Computed values

As measured, CuO (Cc) has a volume of 10.19 Å³/atom (diffraction). r2SCAN+U predicts that CuO (Cc, no. 9) has an atomic volume of 10 Å3/atom.

Experimentally, Se2Sn (P-3m1) has a volume of 25.74 Å³/atom (diffraction) and a formation enthalpy of -120 kJ/mol (298 K, thermochemical tables). the learned potential PET-MAD, at its own relaxed structure and not DFT's gives Se2Sn (C2/m, no. 12) a V_0 (MLIP-relaxed structure) of 34.80 Å3/atom, an E_f (MLIP energies, MLIP-relaxed geometries) of -0.343 eV atom⁻¹ and a ΔE_MLIP vs. competing phases (all phases MLIP-relaxed) of 72 meV/atom.

spin-polarised G₀W₀@r2SCAN (with r2SCAN+U's spin-orbit coupling added) predicts that rock-salt CoO (start: r²SCAN) has an E_g (r²SCAN+G₀W₀+SOC) of 2.01 eV, a CBM spin splitting (G0W0+SOC, r²SCAN starting point) of 0.00 eV and a spin-orbit-corrected offset of the lowest empty d level above E_C in single-shot GW starting from r2SCAN of 0.00 eV.

DFT-r2SCAN predicts that N2NiZr (P3m1, no. 156) has an atomic volume of 12 Å3/atom.

DFT-r2SCAN predicts that GaGe3N5 (Pnma) has a magnetic moment per atom of 0.0 Bohr magnetons per atom.

LAK predicts that BaSi2 (P4_2/nmc, no. 137) has a magnetic moment per atom of 0.0 Bohr magnetons per atom.

DFT-r2SCAN predicts that BaHf5Sn3 (Pbcm, no. 57) (remark: the magnetic order is undecided) has a maximum atomic magnetic moment μ_max of 0.08 Bohr magnetons, a μ_0M of 0.01 T and a magnitude of the spin polarization at the Fermi level of 11 %.

r2SCAN+U+rVV10 gives AsFeO6Y (P-1, no. 2) a calculated density of 5.21 g/cm³ and a decomposition energy (negative if stable) of 151 meV/atom.

DFT-r2SCAN predicts that BaCrMoTe4 (Pnma, no. 62) has a ΔH_f of -0.8 eV atom⁻¹.

r2SCAN+rVV10 gives SbSe4Y (P2_1/m, no. 11) a magnetic moment per atom of 0.0 Bohr magnetons per atom.

DFT-r2SCAN gives GaSi2Zr (Cmmm, no. 65) an atomic volume of 17 Å3/atom.

DFT-r2SCAN predicts that GeO6RuTi (C222_1, no. 20) (remark: the magnetic order is undecided) has a maximum atomic magnetic moment μ_max of 1.06 Bohr magnetons, a μ_0M of 0.00 T and an E(lowest non-FM order) − E(FM) of -3 meV per magnetic atom.

r2SCAN+rVV10 gives the (11-24) surface of ε-InSe (P-6m2) a surface energy γ of 0.7 J/m^2.

r2SCAN+rVV10 predicts that Mo2P2Sb3 (Pmm2, no. 25) has a magnetic moment per atom of 0.0 Bohr magnetons per atom.

a learned potential, on a structure that the potential relaxed and DFT didn't predicts that CaIn5Sb3 (P-43m) has a volume of the MLFF-optimized structure without DFT optimization of 32.92 Å3/atom, a ΔE_f with both energy and relaxation from an ML potential instead of DFT of -0.180 eV atom⁻¹ and a MLP-predicted formation energy with respect to competing phases for a structure relaxed by the MLP only, without DFT of 150 meV/atom.

DFT-r2SCAN predicts that VRh2 (Immm) has a ΔH_f of -0.3 eV atom⁻¹.

DFT-r2SCAN gives BeCo2Hf (Fm-3m, no. 225) a calculated density of 10.32 g/cm³, a decomposition energy (negative if stable) of 155 meV/atom, a cohesive energy of 5.10 eV atom⁻¹ and a total DOS at the Fermi energy of 0.30 per eV per atom.

r2SCAN+rVV10 predicts that FrPa2RbTe6 (Fm-3m, no. 225) has a ΔH_f of -1.1 eV atom⁻¹.

r2SCAN+rVV10 predicts that NaLi3Sr2S4 (P3m1) has a modulus of rigidity (G) of 29 GPa and a modulus of elasticity in tension of 71 GPa.

DFT-r2SCAN predicts that BaCa2F4HMnP (R3m, no. 160) has a spin-spiral stabilization energy relative to the most stable collinear configuration of 16.2 meV per magnetic atom, a magnitude of the spin-spiral wave vector q of 297 ° per nm, a real-space periodicity of the spiral magnetic order of 12 Å and an angular deviation δθ from collinearity for the nearest twisted spin pair in the magnetic spiral of 60 degrees.

DFT-r2SCAN predicts that the (201) surface of Sc2Au4ZnAl (P4/mmm) (remark: perhaps lowered by a distortion) has a surface energy γ of 1.2 J/m^2.

r2SCAN+rVV10 predicts that Br4NaTl (011) (P2_1/c, no. 14) has an ionisation energy of 7.5 eV.

DFT-r2SCAN predicts that FePdRu2 (P-6m2, no. 187) has a modulus of rigidity (G) of 102 GPa and a modulus of elasticity in tension of 267 GPa.

r2SCAN, by a search for non-collinear orders gives KSrMnRuO6 (F-43m) a net magnetisation with non-collinear spins allowed of 0.07 μB per formula unit.

r2SCAN+rVV10 gives ZrTiWS7 (Pmma) a ΔH_f of -1.1 eV atom⁻¹.

r2SCAN+rVV10 predicts that S5Si2 (C2/c, no. 15) has a magnetic moment per atom of 0.0 Bohr magnetons per atom.

r2SCAN+rVV10 predicts that Mo3O8 (Cmmm, no. 65) has a ΔH_f of -2.1 eV atom⁻¹.

PBEsol+DMFT at 600 K with a fixed double counting, paramagnetic gives Ge5Ti6 (Ibam, no. 72) a DMFT-calculated electronic gap of the paramagnet of 0.0 eV, a ratio of the DMFT effective mass to the band mass of 1.22, a γ per formula unit (DMFT) of 31.9 mJ/(mol K²), a maximum instantaneous local moment along a single axis (DMFT) of 1.64 Bohr magnetons and a largest long-lived local moment along one axis in paramagnetic DMFT of 0.19 Bohr magnetons.

r2SCAN+U predicts that In2O (P-3m1) has a magnetic moment per atom of 0.0 Bohr magnetons per atom.

r2SCAN+rVV10 gives the (100) surface of SbC2N2F5 (Cmcm) a surface energy γ of 0.2 J/m^2.

DFT-r2SCAN gives MgSc5Si (P4/mmm, no. 123) (remark: the magnetic order is undecided) a maximum atomic magnetic moment μ_max of 0.57 Bohr magnetons, a μ_0M of 0.03 T, a magnitude of the spin polarization at the Fermi level of 13 % and an E(lowest non-FM order) − E(FM) of -33 meV per magnetic atom.

Experimentally, GeS2 (amorphous) has a bulk modulus of 13.5 GPa. r2SCAN+rVV10 predicts that GeS2 (Fd-3m, no. 227) has an incompressibility of 63 GPa.